Calculated properties

* WAl (P6₃/mmc): WC density of states within about 0.2 eV of the Fermi level 0.591 states/eV per atom, mean Fermi velocity 6.306 10⁵ m/s
* Cu₂TlAlSeS₃ (P1): HISS calculated band gap 1.76 eV
* AlB₃N₄ (P-43m): PBEsol (remark: without LO-TO splitting) top optical phonon 1022 cm-1
* AgInSn (I4mm): PBEsol shear modulus (Hill average) 6.35 GPa, Young's modulus (Hill average) 18.45 GPa, elastic constant C11 72.59 GPa, elastic constant C12 58.66 GPa, elastic constant C13 56.15 GPa, elastic constant C33 86.48 GPa
* La₂CoSn (R3m), -1.6% biaxial strain in the (11-20) plane: PBEsol calculated band gap 0.00 eV
* Na2TiF6 (P-31m): PBEsol lowest optical phonon at the zone centre (negative if imaginary) 47.72 cm⁻¹, mean electronic relative permittivity 2.240, long-wavelength refractive index (mean over directions) 1.497, birefringence (extraordinary less ordinary index) 0.014; vs observed: Na2TiF6 (hexagonal, P321): refractive index 1.419 (at 589 nm, in the basal plane)
* gallium nitride (R3m), at 7.5 GPa: r2SCAN (remark: without LO-TO splitting) top optical phonon 754 cm-1; vs observed: GaN (F-43m) at ambient pressure: highest zone-centre phonon 552 cm⁻¹
* Au4CuSi (Cmmm): PBEsol bulk modulus 163 GPa
* CuCdGaS₃ (Cm), +3% biaxial strain in the (001) plane, other dimensions held: PET-OMAD-S (machine-learned potential) energy relative to the unstrained cell 16.97 meV/atom, mean in-plane stress, positive in tension 4.197 GPa
* lutetium pyrosilicate (Fd-3m): LDA volume 9.6 Å³/atom; vs observed: Lu2Si2O7 (C2/m): volume 12.51 Å³/atom (293 K, diffraction)
* TlCdRhCl₆ (P312), -0.5% biaxial strain in the (10-10) plane: r2SCAN volume 28.4 Å³/atom
* Ca2OPo (P4/nmm): r2SCAN lowest optical phonon at the zone centre (negative if imaginary) 47.61 cm⁻¹, mean electronic relative permittivity 5.758, long-wavelength refractive index (mean over directions) 2.400, birefringence (extraordinary less ordinary index) -0.152
* BiSb3S6 (Cm), at 1.5 GPa: PET-OMAD-S+D3(BJ) (machine-learned potential) (remark: without LO-TO splitting) top optical phonon 301 cm-1
* hafnium molybdate (P-3m1): HSE06+D3 calculated band gap 4.88 eV
* Zr₂MoAu (Fm-3m), +1% biaxial strain in the (001) plane: PET-OMat-S (machine-learned potential) (remark: without LO-TO splitting) top optical phonon 193 cm-1
* AgSbSe (C2/m): HSE06 (remark: doubtful) calculated band gap 0.29 eV